First-principles data

Ti2NbN3 (Cmmm, no. 65) / LDA / density of states within about 0.4 eV of the Fermi level 0.412 states/eV per atom
CsCr2O6 (Fd-3m, no. 227) / PBE / density of states within about 0.4 eV of the Fermi level 0.442 states/eV per atom / spin polarisation near the Fermi level 72.23 % / largest spin moment on one atom 0.571 μB
Co (Fm-3m), spins alternating (111) planes / PBE / density of states within about 0.4 eV of the Fermi level 2.119 states/eV per atom / largest spin moment on one atom 0.000 μB [measured: Co (cubic close-packed (fcc), nanocrystalline, Fm-3m): ordered moment = 1.8 μB (film, 21.6 nm, for Co, 300 K, SQUID magnetometry)]
HfZr3Ti2N6 (P-3m1) / LAK / density of states within about 0.4 eV of the Fermi level 0.330 states/eV per atom
RuCu4Al10 (R-3m, no. 166), (0001)-plane biaxial strain: +2.4% / PBEsol / density of states within about 0.4 eV of the Fermi level 0.348 states/eV per atom / energy relative to the unstrained cell 10.34 meV/atom / mean in-plane stress, positive in tension 4.422 GPa
Ta2TiMoS8 (Pmm2, no. 25) / r2SCAN+D3(BJ) / density of states within about 0.4 eV of the Fermi level 0.535 states/eV per atom
HfTaNb2Si8 (Imm2, no. 44) / PBE / density of states within about 0.4 eV of the Fermi level 0.411 states/eV per atom
Co2PtNiP2 (P-62m, no. 189) / PBE / density of states within about 0.4 eV of the Fermi level 0.561 states/eV per atom
CoNi5O6 (P-3m1, no. 164) / AM05 / density of states within about 0.4 eV of the Fermi level 0.409 states/eV per atom / spin polarisation near the Fermi level -40.76 % / largest spin moment on one atom 2.295 μB
SnPd4Te5Se5 (P3m1, no. 156) / LDA / density of states within about 0.4 eV of the Fermi level 0.488 states/eV per atom
Co2PAs2Cl (P21), +1.2% shear strain between [001] and [010] / PBE (remark: doubtful: the average over energy may be far from the value at the Fermi level itself, and can even change the other way) / density of states within about 0.4 eV of the Fermi level 0.339 states/eV per atom
Ti3VO8 (P-4m2), at 7.5 GPa / PBEsol / density of states within about 0.4 eV of the Fermi level 0.236 states/eV per atom / spin polarisation near the Fermi level 77.89 % / largest spin moment on one atom 0.871 μB
WFe2B3 (Amm2, no. 38) / LDA / density of states within about 0.4 eV of the Fermi level 0.754 states/eV per atom / spin polarisation near the Fermi level -30.50 % / largest spin moment on one atom 1.323 μB
Ta4AlC3 MAX phase, under biaxial strain of +2.4% in the (0001) plane, other dimensions fixed / r2SCAN / density of states within about 0.4 eV of the Fermi level 0.302 states/eV per atom / mean in-plane stress, positive in tension 13.44 GPa
NbNi9Ga2 (P4/mmm) / rSCAN (remark: doubtful) / density of states within about 0.4 eV of the Fermi level 0.504 states/eV per atom
VO2(B) (C2/m, no. 12), (100)-plane biaxial strain: +2% / PBEsol / density of states within about 0.4 eV of the Fermi level 0.435 states/eV per atom / spin polarisation near the Fermi level 86.61 % / largest spin moment on one atom 1.197 μB
Co3Pt2Si10 (C2/m) / PBEsol / density of states within about 0.4 eV of the Fermi level 0.228 states/eV per atom
Au3Ag4In5 (Cm, no. 8), (010)-plane biaxial strain: -2.25% / r2SCAN / density of states within about 0.4 eV of the Fermi level 0.277 states/eV per atom / mean in-plane stress, positive in tension -2.991 GPa
RbAg4In6 (P-6m2, no. 187) / PBEsol / density of states within about 0.4 eV of the Fermi level 0.323 states/eV per atom
KEuPd5Ag5 (Cmm2) / revPBE+U (remark: doubtful) / density of states within about 0.4 eV of the Fermi level 0.366 states/eV per atom / spin polarisation near the Fermi level 2.77 %
PbSi2C2Sn (P3m1, no. 156) / rSCAN (remark: doubtful) / density of states within about 0.4 eV of the Fermi level 0.233 states/eV per atom
TiCo2NiSi2 (Pmc2_1, no. 26), [100] axis strained by +3%, remaining dimensions unchanged / PBEsol / density of states within about 0.4 eV of the Fermi level 0.729 states/eV per atom / uniaxial stress, positive in tension 8.210 GPa
ZrMo2ReS8 (P3m1), -1.2% biaxial strain in the (0001) plane / optB88-vdW (remark: doubtful) / density of states within about 0.4 eV of the Fermi level 0.300 states/eV per atom
Ba2AuGaCl8 (P4mm, no. 99) / PBE+D3(BJ) (remark: doubtful) / density of states within about 0.4 eV of the Fermi level 0.131 states/eV per atom